In3Ga2AlP6 (C2), (100) surface, 18.0 Å film / DFT-PBE (remark: doubtful: it includes the strain energy of another functional's geometry) / surface formation energy: 0.67 J m-2
Al7InP2As2Sb4 (Cm) / PET-OMat-S+D3(BJ) (machine-learned potential) / bulk modulus K: 63 GPa
(010) orthorhombic ordered PdGe0.5Si0.5 surface (Pmc21), 12.5 Å thin film / DFT-r2SCAN / DOS near E_F (about ±0.2 eV): 0.401 states/eV per atom
(11-20) rhombohedral In4AlPAs4 surface (R3m), 6.4 Å thin film / PBE+D3 (remark: doubtful: it includes the strain energy of another functional's geometry) / surface formation energy: 0.72 J m-2
montroydite (mercury monoxide) / PBE+D3(BJ) / a: 6.716 Å / lattice constant b: 5.574 Å / lattice constant c: 3.618 Å [measured: a = 6.613, b = 5.521, c = 3.522 Å (diffraction, on the paper's own axes)]
hexagonal ZrSSe (P63mc) / PBE+D3(BJ) (remark: doubtful) / DOS near E_F (about ±0.4 eV): 0.252 states/eV per atom
(11-20) trigonal Si3Ge2Sn surface (P3m1), H-terminated 4.0 Å slab / HSE06@PBE / conduction band minimum below the vacuum level: 2.66 eV
tetragonal PbSnO2 (P4mm), 2D form, thickness of 4 layers / rev-vdW-DF2 / cleavage energy: 0.74 J m-2
Mg3CuO4 (Pm-3m), Fe substituting for Mg, 1 in 12 / DFT-HSE06 / largest on-site spin moment: 4.195 μB
MgCdSe2 (P3m1), (11-20) surface, 4.3 Å film / PBE+D3 / ionization energy: 6.18 eV
Ge2Si3O10 (C2), In substituting for Ge, 1 in 4 / DFT-PBEsol / net spin magnetization integrated over the cell: 1 μB / largest on-site spin moment: 0.122 μB
(110) gallium monoarsenide surface, 16.3 Å thin film / PBE+D4 (remark: doubtful: it includes the strain energy of another functional's geometry) / surface formation energy: 0.84 J m-2 [measured: surface energy 0.86 J/m² (zinc-blende, (110) face)]